{"formula": "V10K5O4F17", "sg": "Cmmm, #65", "xc": "r²SCAN+U", "ρ_calc [g/cm³]": 3.79}
{"formula": "CrPS4", "sg": "C2/m", "xc": "PBE", "ρ_calc [g/cm³]": 2.39, "energy relative to competing phases [meV atom⁻¹]": -12, "cohesive energy per atom [eV atom⁻¹]": 3.75, "experimental value": "CrPS4 (C2): density 2.88 g/cm³ (directly measured density)"}
{"formula": "CaHfNi4Si4", "sg": "P4/mmm", "xc": "r²SCAN", "bulk modulus [GPa]": 144}
{"formula": "KPbVO4 (potassium lead vanadium oxide)", "sg": "P-1, #2", "xc": "r²SCAN", "ρ_calc [g/cm³]": 5.07, "energy relative to competing phases [meV atom⁻¹]": 16, "cohesive energy per atom [eV atom⁻¹]": 5.03}
{"formula": "KMg4N3", "sg": "P4/mmm", "xc": "r²SCAN", "volume [Å3/atom]": 15}
{"formula": "RuReCl6 (ruthenium rhenium chloride)", "sg": "P-31m, #162", "xc": "r²SCAN+rVV10", "energy by which FM order is favored over the best competing order [meV per magnetic atom]": -112.7}
{"formula": "GeS2 (germanium(IV) sulfide)", "sg": "P4_2/nmc, #137", "xc": "rev-vdW-DF2", "volume [Å3/atom]": 22, "experimental value": "GeS2 (I-42d): volume 22.88 Å³/atom (diffraction)"}
{"formula": "Co-Be-Ga compound CoBe4Ga", "sg": "F-43m, #216", "xc": "r²SCAN", "formation energy per atom [eV atom⁻¹]": -0.2}